Calculated properties

orthorhombic In₂GaAl₂B₃P₈ (space group P222, orthorhombic) was studied in DFT-r2SCAN, where its hole mass (harmonic mean over directions) equals 0.270 m_e and its energy of mixing from Ga3Al2B3P8 and In3Al2B3P8 in the P222 structure equals 12.81 meV/atom. A two-dimensional structure of hexagonal bismuth tellurium chloride (space group P6₃mc, hexagonal) (1 layer) was studied in r2SCAN+D3(BJ), where its mean distance to the nearest neighbour equals 2.969 Å, its height between the outermost atoms equals 3.379 Å and its lattice constant a equals 4.257 Å. Li_Cd in trigonal SrCd₂As₂ (space group P-3m1, trigonal) (1 in 12) was studied in DFT-r2SCAN (remark: doubtful), where its substitution energy equals -0.44 eV. Within SCAN+rVV10, the (100) surface of ScSbTe (space group I4/mmm) (10.3 Å film) (remark: doubtful: it includes the strain energy of another functional's geometry) is found to have a surface energy of 0.85 J/m². In experiments on ThCuPO (P4/nmm), a = 3.894 Å. Within DFT-r2SCAN, tetragonal ThCuPO (space group P4/nmm, tetragonal) is found to have a lattice constant a of 3.893 Å, a lattice constant c of 8.303 Å, a density of 9.042 g/cm³, a mean distance to the nearest neighbour of 2.391 Å and a shortest distance between two atoms of 2.388 Å. tetragonal Mn₄AlZn₃ (space group I4/mmm, tetragonal) was studied in DFT-HSE06, where its formation energy equals -0.07 eV per atom. ScGeSb3Te7 (space group P3m1) was studied in B1WC, where its computed widest gap near the Fermi level equals 0.993 eV and its computed gap between filled and empty levels equals 0.993 eV. Al_Ga (8-fold site) in tetragonal Ti₄VGa₃ (space group I4/mmm, tetragonal) (1 in 12) was studied in DFT-PBEsol, where its substitution energy equals 0.28 eV. Mo_V× (site 1 of 2) in trigonal ordered VW₀.₅Mo₀.₅S₄ (space group P3m1, trigonal) (36-atom cell) was studied in r2SCAN+D3(BJ), where its density of states within about 0.4 eV of the Fermi level equals 0.192 states/eV per atom, its spin polarisation near the Fermi level equals -44.51 %, its net spin moment of the cell equals 4.468 μB and its largest spin moment on one atom equals 0.951 μB. Within PET-MAD-S 1.6 (machine-learned potential), Si substituting for P in BaYP2O8 (space group P-3m1) (1 in 6) is found to have a substitution energy of 2.00 eV. Within MACE-MPA-0 (machine-learned potential), Ga_Hg in orthorhombic Cu₂HgSiS₄ (space group Pmn2₁, orthorhombic) (1 in 4) is found to have a substitution energy of -0.62 eV. B_P× (site 3 of 6) in triclinic Ga₂B₂P₃Sb (space group P1, triclinic) (32-atom cell) was studied in DFT-r2SCAN (remark: doubtful: the result may have an error that comes from the set-up or the analysis), where its mean outward shift of the defect site's first shell of neighbours equals -0.178 Å. Br_S in 3R beta-CuCNS (1 in 8) was studied in PET-MAD-S 1.6 (machine-learned potential), where its substitution energy equals 1.77 eV. Within vdW-DF, tetragonal Hf₂VPd₉ (space group P4/mmm, tetragonal) is found to have a density of states within about 0.4 eV of the Fermi level of 0.425 states/eV per atom, a spin polarisation near the Fermi level of 78.38 % and a largest spin moment on one atom of 1.714 μB. Fe13CoIr2 (space group P4/mmm) was studied in DFT-r2SCAN, where its density equals 10.01 g/cm³, its mean distance to the nearest neighbour equals 2.481 Å, its lattice constant a equals 5.794 Å, its lattice constant c equals 5.780 Å, its mean distance from Ir to its 8 nearest neighbours equals 2.554 Å and its mean distance from Co to its 8 nearest neighbours equals 2.455 Å. Within DFT-PBEsol, orthorhombic ZrNi₂Cu₃ (space group Cmmm, orthorhombic) is found to have a density of states within about 0.4 eV of the Fermi level of 0.619 states/eV per atom.